First-principles data

In experiments on SbTeI (C2/m), a = 13.698, b = 4.229, c = 9.191 Å (monoclinic, single crystal, single-crystal XRD, on the paper's own axes). According to r2SCAN+D3(BJ), SbTeI (C2/m) has a lattice constant a of 13.89 Å, a lattice constant b of 4.255 Å and a lattice constant c of 9.377 Å.
According to r2SCAN, a tellurium substitutional on iodine (TeI) in silver sulfoiodide (Ag3SI) (R3) (1 in 9) has a net spin moment of the cell of 1 μB and a largest spin moment on one atom of 0.200 μB.
In the lab, Cd0.5Zn0.5S0.5Se0.5 (wurtzite, P63mc) shows a band gap of 2.43 eV (film, 300 K, optical transmission). According to HSE06, CdZnSSe (Pmn2_1) has a calculated smallest direct gap of 2.212 eV.
According to HSE06, a mercury substitutional on copper (HgCu) in AgCu2Cl4 (P-42m) (1 in 8) (remark: doubtful: the cells may be in different spin or electronic states, so their differences needn't come from the stated change) has a density of states within about 0.4 eV of the Fermi level of 0.147 states/eV per atom, a spin polarisation near the Fermi level of -77.69 % and a largest spin moment on one atom of 0.580 μB.
At the r2SCAN level, CsMnVCl6 (P312) (remark: doubtful: the run may have ended in a false, metastable or unconverged electronic or spin state) shows a density of states within about 0.4 eV of the Fermi level of 0.407 states/eV per atom.
At the PBEsol level, the (001) facet of alpha-caesium perrhenate (7.3 Å film) shows an electron affinity of 3.12 eV.
According to PBEsol, the (100) surface of BaAg2SiS2Te2 (C2) (17.8 Å film) (remark: doubtful: the cells may differ in a second way, such as a distortion that only some of them made, so their differences needn't come from the stated change) has a surface energy of 0.20 J/m2.
According to BEEF-vdW, Ti2CoIn (C2/m) has a density of states within about 0.2 eV of the Fermi level of 0.895 states/eV per atom.
At the N12 level, BaCu2InSe3S (Cm) shows a formation energy of -0.64 eV/atom.
At the PBEsol level, the (101) surface of Rb2TiCl4Br2 (I4/mmm) (11.7 Å film) shows an electron affinity of 4.52 eV.
At the PBEsol level, an arsenic substitutional on tin (AsSn) (8-fold site) in Y2Sc4Sn3O2 (I4/mmm) (1 in 9) (remark: doubtful: it relaxed to a cell whose proportions differ from the given one's by over 8%) shows a density of states within about 0.4 eV of the Fermi level of 0.536 states/eV per atom.
At the r2SCAN level, LaAgW2O8 (I-4) (remark: doubtful) shows a mean electron effective mass of 1.48 m_e.
According to HSE12s, the (010) facet of CdSnHg2Se4 (Pmn2_1) (15.0 Å film) has a calculated band gap of 1.49 eV.
According to r2SCAN, Pb substituting for Al in CoGa4Al (I4/mcm) (1 in 4) has a substitution energy of 1.61 eV.
At the r2SCAN level, Ta2Zn3Al3 (Pmmm) shows a lattice constant a of 3.928 Å, a lattice constant b of 3.955 Å and a lattice constant c of 7.762 Å.
According to PBEsol, Ta2MoMnRu2 (I4mm) has an elastic Debye temperature of 351.8 K.
According to r2SCAN, a neutral vacant titanium site (VTi) (14-fold site) in Ti3GeN (Cmcm) (30-atom cell) has a largest shift of a host atom of 0.124 Å.
According to HSE06, Ti substituting for Y in Mg3Y3Rh2Zn (P31m) (1 in 9) (remark: doubtful: it includes the strain energy of another functional's geometry) has a substitution energy of 1.47 eV.
According to optB88-vdW, the (100) facet of V4WRu (Cmmm) (6.3 Å film) has a work function of 4.93 eV.
At the PET-OMat-S (machine-learned potential) level, Au6Ag2Zn3 (C2/m) shows a volume of 17.0 Å³/atom.
At the WC level, a lithium substitutional on indium (LiIn) in cadmium indium oxide (CdIn2O4) (I4_1/amd) (1 in 8) shows a net spin moment of the cell of 2 μB and a largest spin moment on one atom of 0.231 μB.
At the r2SCAN level, B5PAs2Sb2 (Imm2) shows a mean electron effective mass of 0.37 m_e.
At the r2SCAN level, a neutral vacant aluminum site (VAl) (next to 8 Al and 2 Rh) in CaRhAl11 (P-1) (26-atom cell, from the pure elements) shows a formation energy of 0.42 eV.
According to HSE06+D3(BJ), a 2D sheet of W2S3Te (Cm) (1 layer) has a calculated smallest direct gap of 2.083 eV.
At the LDA level, a sodium substitutional on indium (NaIn) in cubic indium monoarsenide (F-43m) (1 in 16) shows a calculated gap between filled and empty levels of 0.000 eV.
At the r2SCAN+rVV10 level, a platinum substitutional on copper (PtCu) in orthorhombic copper metagermanate (1 in 6) (remark: not the ground state) shows a net spin moment of the cell of 5 μB and a largest spin moment on one atom of 0.719 μB.
According to AM05, the (10-10) facet of MgCd2Zn3S6 (P31m) (11.7 Å film) has an ionization energy of 6.14 eV.
At the PBEsol level, CrNi2 (I4/mmm) shows a density of states within about 0.2 eV of the Fermi level of 1.113 states/eV per atom and a mean Fermi velocity of 2.969 10⁵ m/s.
At the vdW-DF3-opt1 level, CsRb3OBr2 (Immm) (remark: doubtful: the gap is so narrow that the bands may be inverted) shows a mean electron effective mass of 0.37 m_e.
As measured, SrTa2O6 (Pnma) has a band gap of 4.4 eV (powder, diffuse-reflection absorption spectroscopy). At the LDA level, strontium metatantalate (SrTa2O6) (C2/m) shows a calculated band gap of 4.09 eV.
According to r2SCAN, a nickel substitutional on indium (NiIn) in CuAu-ordered copper indium disulfide (P-4m2) (1 in 8) (remark: doubtful: the moment doesn't fit the electron count, so bands are partly filled on this k-mesh) has a net spin moment of the cell of 2.889 μB and a largest spin moment on one atom of 1.354 μB.
According to HISS, a 2D sheet of HfVS2Se2 (C2/m) (1 layer) has a net magnetic moment of 0.19 μB/atom.